We ran DFT-HSE06 on R-Nb2O5 (biaxially strained by -1.5% in the (100) plane) and found that its calculated minimum direct energy gap is 4.422 eV and its hole effective mass mh* harmonically averaged over directions is 1.841 m_0. In the lab, unstrained Nb2O5 (orthorhombic, Pbam) shows a band gap of 3.5 eV. We ran DFT-HSE06 on triclinic Mg2V2O7 in P-1 (uniaxially strained by +1% along [010]) and found that its calculated minimum direct energy gap is 4.603 eV, its hole effective mass mh* harmonically averaged over directions is 3.178 m_0, its E_strained − E_unstrained is 0.430 meV atom⁻¹ and its longitudinal stress in uniaxial tension (+) or compression (−) is 1.042 GPa. We ran rev-vdW-DF2 on C2H6Se6 in P21/c (-1.5% uniaxial strain along [010], other dimensions held) and found that its calculated minimum direct energy gap is 0.684 eV. When tetragonal Ba2ZrTiN4 in P4mm is calculated with DFT-r2SCAN, the calculated minimum direct energy gap is 1.190 eV. We ran CAM-B3LYP on monoclinic MgHg2S3 in Cc (uniaxially strained by +2.4% along [010]) and found that its calculated minimum direct energy gap is 4.123 eV. When orthorhombic Cs2HfO3 in Cmce is calculated with DFT-HSE06, the calculated minimum direct energy gap is 4.908 eV. When hexagonal ZrS2 in P63mc is calculated with r2SCAN+rVV10, the calculated minimum direct energy gap is 1.834 eV. We ran HISS on triclinic C6H6N4O2 in P-1 (biaxially strained by -1% in the (100) plane) and found that its calculated minimum direct energy gap is 4.706 eV. We ran B1WC on trigonal HfSn2SSe5 in P3m1 (+1.5% uniaxial deformation along [1-100], cell otherwise fixed) and found that its calculated minimum direct energy gap is 1.834 eV. We ran SCAN0 on Ba2OTe in P4/nmm (-1% biaxial strain in the (001) plane) and found that its calculated minimum direct energy gap is 3.532 eV and its optical transition energy (median) is 7.427 eV. In the lab, Ba2OTe (P4/nmm) shows an optical gap of 2.93 eV (for light polarised perpendicular to c, at an unstated temperature, by optical absorption, on a thin flake of a single crystal). When monoclinic In2Ga4SeS5 in Cm (sheared by +1.8% between the [010] and [100] axes) is calculated with GW (G₀W₀@r2SCAN), the calculated minimum direct energy gap is 2.275 eV. We ran HISS+SOC on Ge2SSe in R3m and found that its calculated minimum direct energy gap is 1.679 eV. Experiment gives Ge2SSe (alloy, Pnma) a smallest direct gap of 1.38 eV (polarised absorption and photoreflectance). We ran DFT-HSE06 on cubic MgBe3Se4 in P-43m (biaxially strained by -3% in the (001) plane) and found that its calculated minimum direct energy gap is 3.371 eV, its hole effective mass mh* harmonically averaged over directions is 0.430 m_0, its E_strained − E_unstrained is 13.08 meV atom⁻¹ and its mean in-plane stress (negative in compression) is -3.703 GPa. When rhombohedral KNbO3 (biaxially strained by -1.5% in the (11-20) plane) is calculated with DFT (LDA), the calculated minimum direct energy gap is 2.604 eV. We ran PBE0 on tetragonal KIn3As2Se2 in P-4m2 and found that its calculated minimum direct energy gap is 1.760 eV. When rhombohedral Ag3ZrF7 in R3m is calculated with DFT-HSE06, the calculated minimum direct energy gap is 3.394 eV and the optical transition energy (median) is 11.63 eV.